We ran PBEsol on NbMoGe2 [P3m1, no. 156] and found that its calculated density is 8.646 g cm⁻³, its average nearest-neighbor distance ⟨dNN⟩ is 2.618 angstrom, its lattice parameter along the a axis is 3.092 angstrom, its lattice constant c is 15.50 angstrom and its avg. NN distance at the Ge site (6 neighbors) is 2.635 angstrom. We ran PBEsol on Sr2ZnAs2 [P3m1] and found that its calculated density is 4.522 g cm⁻³, its average nearest-neighbor distance ⟨dNN⟩ is 2.803 angstrom, its lattice parameter along the a axis is 4.371 angstrom, its lattice constant c is 8.666 angstrom and its average distance from the Sr site to the atoms in its nearest-neighbour shell is 3.312 angstrom. We ran r2SCAN on NiFe2ZnN [P4/mmm, no. 123] and found that its calculated density is 7.670 g cm⁻³, its average nearest-neighbor distance ⟨dNN⟩ is 2.044 angstrom, its lattice parameter along the a axis is 3.767 angstrom, its lattice constant c is 3.810 angstrom and its avg. NN distance at the Ni site (2 neighbors) is 1.905 angstrom. When AlTaPt2 [Pmm2] is calculated with r2SCAN, the calculated density is 15.91 g cm⁻³, the average nearest-neighbor distance ⟨dNN⟩ is 2.682 angstrom, the lattice parameter along the a axis is 2.763 angstrom, the b is 4.595 angstrom, the lattice constant c is 4.917 angstrom and the avg. NN distance at the Al site (12 neighbors) is 2.813 angstrom. When ordered NiSn1.25Ge0.75 [P-43m, no. 215] is calculated with r2SCAN, the calculated density is 7.901 g cm⁻³, the average nearest-neighbor distance ⟨dNN⟩ is 2.598 angstrom, the lattice parameter along the a axis is 6.036 angstrom, the Sn–neighbour distance averaged over the 4 closest atoms is 2.623 angstrom and the Ge–neighbour distance averaged over the 4 closest atoms is 2.599 angstrom. We ran r2SCAN on α-sodium aluminate [R-3m, no. 166] and found that its calculated density is 3.638 g cm⁻³, its average nearest-neighbor distance ⟨dNN⟩ is 2.030 angstrom, its lattice parameter along the a axis is 2.863 angstrom, its lattice constant c is 15.81 angstrom and its Na–neighbour distance averaged over the 6 closest atoms is 2.325 angstrom. Experiment gives it a density of 3.61 g/cm³ (α-NaFeO2 type, high-pressure form, synthesised at 110 kbar and 900 C) and a = 2.868, c = 15.88 Å (α-NaFeO2 type). When ScAlO2Cl2 [Pmm2] is calculated with HSE06+D3, the calculated density is 2.847 g cm⁻³, the average nearest-neighbor distance ⟨dNN⟩ is 2.113 angstrom, the lattice parameter along the a axis is 3.281 angstrom, the b is 3.777 angstrom, the lattice constant c is 8.229 angstrom and the avg. NN distance at the Sc site (6 neighbors) is 2.203 angstrom. We ran r2SCAN on InGa5P6 [P3m1, no. 156] and found that its calculated density is 4.251 g cm⁻³, its average nearest-neighbor distance ⟨dNN⟩ is 2.378 angstrom, its lattice parameter along the a axis is 3.893 angstrom, its lattice constant c is 19.32 angstrom and its avg. NN distance at the P site (4 neighbors) is 2.396 angstrom. When Li4Ag4Se3S [Cm, no. 8] is calculated with r2SCAN, the calculated density is 5.166 g cm⁻³, the average nearest-neighbor distance ⟨dNN⟩ is 2.520 angstrom, the lattice parameter along the a axis is 8.917 angstrom, the b is 8.385 angstrom, the lattice constant c is 7.684 angstrom and the cell angle beta (conventional cell) is 125.4 °. We ran r2SCAN on CoPt2 [Immm, no. 71] and found that its calculated density is 17.65 g cm⁻³, its average nearest-neighbor distance ⟨dNN⟩ is 2.666 angstrom, its lattice parameter along the a axis is 2.710 angstrom, its b is 3.770 angstrom, its lattice constant c is 8.272 angstrom and its avg. NN distance at the Co site (12 neighbors) is 2.703 angstrom. When TiMoInC [P63mc, no. 186] is calculated with r2SCAN, the calculated density is 7.669 g cm⁻³, the average nearest-neighbor distance ⟨dNN⟩ is 2.324 angstrom, the lattice parameter along the a axis is 3.105 angstrom, the lattice constant c is 14.03 angstrom and the avg. NN distance at the Mo site (3 neighbors) is 2.128 angstrom. We ran r2SCAN on LaScS2 [P4/mmm] and found that its calculated density is 4.621 g cm⁻³, its average nearest-neighbor distance ⟨dNN⟩ is 2.807 angstrom, its Sc–neighbour distance averaged over the 6 closest atoms is 2.814 angstrom and its La–neighbour distance averaged over the 6 closest atoms is 2.814 angstrom. We ran r2SCAN on LiSnBi [R-3m] and found that its calculated density is 6.658 g cm⁻³, its average nearest-neighbor distance ⟨dNN⟩ is 2.931 angstrom, its lattice parameter along the a axis is 4.609 angstrom, its lattice constant c is 27.22 angstrom and its avg. NN distance at the Bi site (7 neighbors) is 2.960 angstrom. We ran r2SCAN on Mo2IrNi [Pmmm, no. 47] and found that its calculated density is 13.17 g cm⁻³, its average nearest-neighbor distance ⟨dNN⟩ is 2.626 angstrom, its lattice parameter along the a axis is 2.709 angstrom, its b is 3.881 angstrom, its lattice constant c is 5.312 angstrom and its avg. NN distance at the Ir site (12 neighbors) is 2.713 angstrom. We ran PBEsol on Ca3SiO [Imma, no. 74] and found that its calculated density is 2.685 g cm⁻³, its average nearest-neighbor distance ⟨dNN⟩ is 2.487 angstrom, its lattice parameter along the a axis is 6.592 angstrom, its b is 9.322 angstrom, its lattice constant c is 6.615 angstrom and its avg. NN distance at the Ca site (2 neighbors) is 2.342 angstrom. In the lab, it shows a = 6.67, b = 9.43, c = 6.67 Å (powder X-ray diffraction, on the paper's own axes). We ran HSE06 on Rb2TaMnF6 [Fm-3m, no. 225] and found that its calculated density is 5.351 g cm⁻³, its average nearest-neighbor distance ⟨dNN⟩ is 2.314 angstrom, its lattice parameter along the a axis is 8.646 angstrom and its avg. NN distance at the Ta site (6 neighbors) is 2.205 angstrom. When In3O4I [P4/mmm, no. 123] is calculated with r2SCAN, the calculated density is 6.634 g cm⁻³, the average nearest-neighbor distance ⟨dNN⟩ is 2.313 angstrom, the lattice parameter along the a axis is 3.873 angstrom, the lattice constant c is 8.935 angstrom and the average distance from the In site to the atoms in its nearest-neighbour shell is 2.216 angstrom. We ran r2SCAN+rVV10 on LiZnAs (lithium zinc arsenide) [R-3m, no. 166] and found that its calculated density is 4.141 g cm⁻³, its average nearest-neighbor distance ⟨dNN⟩ is 2.491 angstrom, its lattice parameter along the a axis is 4.125 angstrom, its lattice constant c is 24.04 angstrom and its avg. NN distance at the Zn site (3 neighbors) is 2.414 angstrom. As measured, LiZnAs (zincblende, F-43m) has a density of 4.58 g/cm³. We ran r2SCAN on KSnP [P3m1, no. 156] and found that its calculated density is 3.507 g cm⁻³, its average nearest-neighbor distance ⟨dNN⟩ is 2.828 angstrom, its lattice parameter along the a axis is 4.000 angstrom, its lattice constant c is 6.451 angstrom and its avg. NN distance at the K site (3 neighbors) is 3.214 angstrom. When InAl2NSb2 [Imm2] is calculated with r2SCAN, the calculated density is 5.040 g cm⁻³, the average nearest-neighbor distance ⟨dNN⟩ is 2.206 angstrom, the lattice parameter along the a axis is 4.135 angstrom, the b is 12.12 angstrom, the lattice constant c is 5.604 angstrom and the avg. NN distance at the Sb site (4 neighbors) is 2.702 angstrom. We ran r2SCAN on ZrV3C2N2 [Pmmm, no. 47] and found that its calculated density is 6.314 g cm⁻³, its average nearest-neighbor distance ⟨dNN⟩ is 2.085 angstrom, its lattice parameter along the a axis is 2.992 angstrom, its b is 4.349 angstrom, its lattice constant c is 5.984 angstrom and its avg. NN distance at the V site (6 neighbors) is 2.119 angstrom. We ran HSE06 on K2CuF2Br2 [C2/m] and found that its calculated density is 3.472 g cm⁻³, its average nearest-neighbor distance ⟨dNN⟩ is 2.331 angstrom, its lattice parameter along the a axis is 12.48 angstrom, its b is 4.047 angstrom, its lattice constant c is 7.505 angstrom and its cell angle beta (conventional cell) is 121.0 °. When Ta4CuPtAl4 [Amm2, no. 38] is calculated with r2SCAN, the calculated density is 11.50 g cm⁻³, the average nearest-neighbor distance ⟨dNN⟩ is 2.708 angstrom, the lattice parameter along the a axis is 4.021 angstrom, the b is 4.035 angstrom, the lattice constant c is 19.41 angstrom and the avg. NN distance at the Pt site (12 neighbors) is 2.754 angstrom. When LuBS3 [C2/m, no. 12] is calculated with r2SCAN, the calculated density is 5.343 g cm⁻³, the average nearest-neighbor distance ⟨dNN⟩ is 2.078 angstrom, the lattice parameter along the a axis is 10.75 angstrom, the b is 8.000 angstrom, the lattice constant c is 4.078 angstrom and the cell angle beta (conventional cell) is 92.52 °. We ran PBEsol on Ra2SrSeS2 [C2/c] and found that its calculated density is 5.683 g cm⁻³, its average nearest-neighbor distance ⟨dNN⟩ is 3.131 angstrom, its lattice parameter along the a axis is 7.890 angstrom, its b is 13.67 angstrom, its lattice constant c is 7.887 angstrom and its cell angle beta (conventional cell) is 110.3 °. When Ga3As3Te4Se2 [P-1] is calculated with PBEsol, the calculated density is 6.379 g cm⁻³, the average nearest-neighbor distance ⟨dNN⟩ is 2.818 angstrom, the lattice parameter along the a axis is 7.040 angstrom, the b is 7.049 angstrom, the lattice constant c is 7.070 angstrom and the avg. NN distance at the As site (6 neighbors) is 2.864 angstrom. When AuSeO3 [P-1, no. 2] is calculated with rVV10, the calculated density is 6.333 g cm⁻³, the average nearest-neighbor distance ⟨dNN⟩ is 1.839 angstrom, the lattice parameter along the a axis is 3.783 angstrom, the b is 5.793 angstrom, the lattice constant c is 8.129 angstrom and the avg. NN distance at the Au site (4 neighbors) is 2.185 angstrom. We ran r2SCAN on Mg6Ir2Au [P-3m1] and found that its calculated density is 7.935 g cm⁻³, its average nearest-neighbor distance ⟨dNN⟩ is 2.676 angstrom, its lattice parameter along the a axis is 4.549 angstrom, its lattice constant c is 8.493 angstrom and its avg. NN distance at the Au site (8 neighbors) is 2.713 angstrom. We ran r2SCAN on InGaY4Sb6 [Cm] and found that its calculated density is 5.017 g cm⁻³, its average nearest-neighbor distance ⟨dNN⟩ is 2.874 angstrom, its lattice parameter along the a axis is 15.54 angstrom, its b is 4.882 angstrom, its lattice constant c is 11.08 angstrom and its cell angle beta (conventional cell) is 90.25 °. When ZnCuIr4Sn4 [C2/m, no. 12] is calculated with r2SCAN, the calculated density is 12.73 g cm⁻³, the average nearest-neighbor distance ⟨dNN⟩ is 2.666 angstrom, the lattice parameter along the a axis is 13.29 angstrom, the b is 4.344 angstrom, the lattice constant c is 7.527 angstrom and the cell angle beta (conventional cell) is 124.5 °. When VCu [Cmmm, no. 65] is calculated with r2SCAN, the calculated density is 7.620 g cm⁻³, the average nearest-neighbor distance ⟨dNN⟩ is 2.466 angstrom, the lattice parameter along the a axis is 6.213 angstrom, the b is 6.347 angstrom, the lattice constant c is 2.531 angstrom and the avg. NN distance at the Cu site (13 neighbors) is 2.670 angstrom. When WTa5C6 [C222] is calculated with r2SCAN, the calculated density is 11.70 g cm⁻³, the average nearest-neighbor distance ⟨dNN⟩ is 2.056 angstrom, the lattice parameter along the a axis is 4.784 angstrom, the b is 14.38 angstrom, the lattice constant c is 4.790 angstrom and the avg. NN distance at the Ta site (4 neighbors) is 2.083 angstrom.